DFT results

compound  space group  case  lab value  functional  remark  result
Ga2Ni3Mn  #164  spiral magnetic structure, 120° turn angle  -  PBEsol  -  density of states within about 0.4 eV of the Fermi level 0.633 states/eV per atom; largest spin moment on one atom 3.285 μB
PtZrSb  #62  -  -  r2SCAN  doubtful: it relaxed to a cell whose proportions differ from the given one's by over 8%; without LO-TO splitting  highest zone-center phonon 195 cm⁻¹
SeF6  #229  at 6 gigapascals  -  HSE06+D3  -  lattice constant a 5.616 Å; density 3.619 g/cm³; mean distance to the nearest neighbour 1.684 Å; mean distance from the Se site to its 6 nearest neighbours 1.684 Å
Cs2RbIrO6  Fm-3m  -  -  r2SCAN  -  Poisson's ratio (Hill average) 0.312; longitudinal speed of sound in a polycrystal 3.340 km/s; transverse speed of sound in a polycrystal 1.746 km/s; elastic Debye temperature 216.4 K
AgAlPbTe4  I-4  -  -  PBEsol  -  formation energy -0.14 eV per atom
CuAg3S2  #88  under biaxial strain of -1.6% in the (001) plane  unstrained CuAg3S2 (jalpaite, I41/amd): optical gap 1.05 eV (optical reflectance)  HSE06  -  calculated smallest direct gap 1.881 eV; median energy of the optical transitions 4.904 eV
YPt2Ge2  P4/nmm  -  -  PET-OMat-S (machine-learned potential)  doubtful: it relaxed to a cell whose proportions differ from the given one's by over 8%  bulk modulus 126 GPa
Au5La  #191  -  -  HSE06  -  density of states within about 0.2 eV of the Fermi level 0.392 states/eV per atom
AlNi2CaAs  #119  -  -  AM05  -  density of states within about 0.2 eV of the Fermi level 0.542 states/eV per atom
Sc2Si4O11  #2  +1.6% strain along [100], no Poisson relaxation  -  evGW@r2SCAN  -  calculated band gap 8.30 eV
Pd3Fe5Mn2  #10  -  -  PBEsol  doubtful  density of states within about 0.2 eV of the Fermi level 0.919 states/eV per atom; spin polarisation near the Fermi level -2.44 %; largest spin moment on one atom 2.852 μB
V2CoBa3O9  #164  -  -  PET-OMat-S (machine-learned potential)  -  volume 13.0 Å³ per atom
YAB (Al3YB4O12)  #155  at 8 gigapascals  Al3YB4O12 (R32) at ambient pressure: optical gap 7.5 eV (ultraviolet transmission cutoff)  HSE06  -  calculated smallest direct gap 7.562 eV
Pd3Hf5  #123  -  -  BEEF-vdW  -  formation energy -0.50 eV per atom
SbInO3  #8  -  -  r2SCAN+rVV10  doubtful: it includes the strain energy of another functional's geometry  formation energy -1.64 eV per atom
Al5N2P2Bi  I-4m2  -  -  PBEsol  -  volume 17.4 Å³ per atom
Hf5Si2N3  #166  -  -  PET-OMat-S (machine-learned potential)  -  lowest optical phonon at the zone centre (negative if imaginary) 55.70 cm⁻¹
Fe3Si  Fm-3m  -4.5% uniaxial strain along [111], other dimensions held  unstrained Fe3Si (Fm-3m): band gap 0 eV (metallic, no gap)  HSE06  -  calculated band gap 0.00 eV
Sb2SSe2  #164  -  Sb2SSe2 (alloy, Pnma): band gap 1.25 eV (nanostructure, optical absorption)  rev-vdW-DF2  -  calculated band gap 0.00 eV
BeHgPbSe4  Aem2  -  -  MACE-MPA-0 (machine-learned potential)  -  volume 28.3 Å³ per atom
OsCsBr6  #166  -  -  BLYP  -  formation energy -0.81 eV per atom
Rh4BiP3S4  P1  P1 order with 42% unlike pairs  -  MS0  -  electron effective mass 1.72 electron masses
Ni3CoPt4Mn  #44  under biaxial strain of +3% in the (001) plane  -  PBEsol  -  lattice constant a 3.773 Å; lattice constant b 8.211 Å; lattice constant c 7.769 Å; density 14.77 g/cm³; mean distance to the nearest neighbour 2.546 Å; shortest distance from Ni to its first shell of neighbours 2.437 Å
Ti2CrPt9  P4/mmm  -  -  MACE-MPA-0 (machine-learned potential)  -  volume 15.3 Å³ per atom
Co5Ir  #189  -  -  HSE12  -  density of states within about 0.2 eV of the Fermi level 0.284 states/eV per atom; spin polarisation near the Fermi level -11.09 %; largest spin moment on one atom 2.383 μB
ordered In0.4Ga0.6As  #44  (001)-plane biaxial strain: +3%, cell clamped out of plane  In0.4Ga0.6As (alloy, F-43m): band gap 0.9 eV (polycrystal, direct, n-type, extrapolated to 0 K, optical absorption)  HSE06  -  calculated smallest direct gap 0.334 eV
Ru3Ir3Ti2  #164  -  -  MACE-MPA-0 (machine-learned potential)  -  shear modulus (Hill average) 98.70 GPa; Young's modulus (Hill average) 263.4 GPa; elastic constant C11 434.8 GPa; elastic constant C12 211.0 GPa; elastic constant C13 171.3 GPa; elastic constant C33 416.8 GPa
BiAgCa  #186  at 6 gigapascals  -  LDA  -  calculated band gap 0.00 eV
In3NAsSb  #8  Cm configuration, 67% heteroatomic pairs  -  PBEsol  -  density of states within about 0.4 eV of the Fermi level 0.198 states/eV per atom; energy relative to the Cm order with 33% unlike pairs -71.03 meV/atom
C22H24S2  #2  at 2 gigapascals  -  HSE06+D3  doubtful  hole mass (harmonic mean over directions) 2.177 m_e
Au3K2CsSb2  #166  -  -  PBEsol  -  elastic constant C13 15.97 GPa; elastic constant C33 40.11 GPa; elastic constant C44 15.05 GPa; median energy of the optical transitions 2.515 eV; Poisson's ratio (Hill average) 0.275; longitudinal speed of sound in a polycrystal 2.306 km/s
ZrZnCu2Se4  #39  -  -  revPBE0  -  calculated band gap 1.15 eV